Computed values

r2SCAN gives ordered Zr<sub>0.5</sub>Ti<sub>0.5</sub>Si<sub>0.5</sub>Ge<sub>0.5</sub> in No. 6 a N(E) within ~0.4 eV of E<sub>F</sub> of 0.351 states/eV per atom. r2SCAN gives ZrTiN in No. 31 a N(E) within ~0.4 eV of E<sub>F</sub> of 0.481 states/eV per atom. PBEsol predicts that NiCu in No. 164 has a N(E) within ~0.4 eV of E<sub>F</sub> of 1.018 states/eV per atom, a spin polarisation near the Fermi level of -52.21 % and a largest on-site spin moment of 0.523 μB. PBEsol predicts that Hf2ZrCBN in Pm (1 + 1 superlattice) has a N(E) within ~0.4 eV of E<sub>F</sub> of 0.185 states/eV per atom. r2SCAN gives CoMn in No. 187 a N(E) within ~0.4 eV of E<sub>F</sub> of 1.279 states/eV per atom. PBE predicts that ZrSnSe<sub>2</sub>S<sub>2</sub> in No. 65 (SL with (m, n) = (1, 1)) has a N(E) within ~0.4 eV of E<sub>F</sub> of 0.165 states/eV per atom. SCAN gives Ta in Im-3m a N(E) within ~0.4 eV of E<sub>F</sub> of 1.243 states/eV per atom, a ħω_p (directional average) of 9.393 eV and a ⟨ρλ⟩ (orientational average) of 4.049 10⁻¹⁶ Ω m². Measurements on it find a plasma energy of 7.2 eV (295 K, Drude fit). PBE+D3(BJ) gives AlVS4 in P2/m a N(E) within ~0.4 eV of E<sub>F</sub> of 0.423 states/eV per atom. WC gives AgIn in No. 12 a N(E) within ~0.4 eV of E<sub>F</sub> of 0.326 states/eV per atom. r2SCAN gives VSnSe<sub>2</sub>S<sub>2</sub> in No. 10 (SL with (m, n) = (2, 2)) a N(E) within ~0.4 eV of E<sub>F</sub> of 0.470 states/eV per atom, a spin polarisation near the Fermi level of 59.00 % and a largest on-site spin moment of 1.316 μB. TPSS predicts that Pt (remark: doubtful) has a N(E) within ~0.4 eV of E<sub>F</sub> of 1.510 states/eV per atom. PBEsol gives BaLaAl<sub>4</sub> in No. 191 a N(E) within ~0.4 eV of E<sub>F</sub> of 0.667 states/eV per atom. r2SCAN gives CuNiInSb in P21 (2 + 2 superlattice) a N(E) within ~0.4 eV of E<sub>F</sub> of 0.373 states/eV per atom. PW91 gives Li<sub>2</sub>Ag<sub>3</sub>Au<sub>3</sub> in No. 187 (SL with (m, n) = (1, 1)) a N(E) within ~0.4 eV of E<sub>F</sub> of 0.265 states/eV per atom. r2SCAN gives ZrNbC<sub>2</sub> in No. 123 a N(E) within ~0.4 eV of E<sub>F</sub> of 0.292 states/eV per atom. PBE gives TiPdPtNiSi4 in Pm (1 + 1 superlattice) (remark: doubtful: the average over energy may be far from the value at the Fermi level itself, and can even change the other way) a N(E) within ~0.4 eV of E<sub>F</sub> of 0.537 states/eV per atom.